Simulation summary

Within LDA, VSnSe4 [P3m1] (on the lattice of VSnS4) is found to have a magnetic moment of 0.1 μ_B/atom.

Within GGA-PBEsol, cubic double perovskite Ba2FeMoO6 (+1.5% uniaxial strain along [111]) is found to have a magnetic moment of 0.4 μ_B/atom. Experiment gives unstrained Ba2FeMoO6 (Fm-3m) a saturation moment per atom of 0.372 μB (polycrystal, 10 K, SQUID magnetometry).

β-FeB [Pnma] (+1.5% uniaxial strain along [010]) was studied in GGA-PBE, where its magnetic moment equals 0.6 μ_B/atom. Measurements on unstrained FeB (Pnma) find a saturation moment per atom of 0.56 μB (extrapolated to 0 K).

AuNiO2 [P63/mmc] (-1.5% uniaxial strain along [1-100]) was studied in LDA, where its magnetic moment equals 0.1 μ_B/atom.

Zr5Ni3B [P63/mcm] was studied in GGA-PBE, where its magnetic moment equals 0.0 μ_B/atom.

Within GGA-PBEsol, Fe4Co5Pt [Cmmm] (+0.5% uniaxial strain along [001]) is found to have a magnetic moment of 1.9 μ_B/atom.

Within GGA-PBE, IrCo [R-3m] (+1.6% uniaxial strain along [11-20]) (remark: not the ground state) is found to have a magnetic moment of 0.9 μ_B/atom.

MnPd [R-3m] was studied in GGA-PBE (remark: not the ground state), where its magnetic moment equals 2.1 μ_B/atom.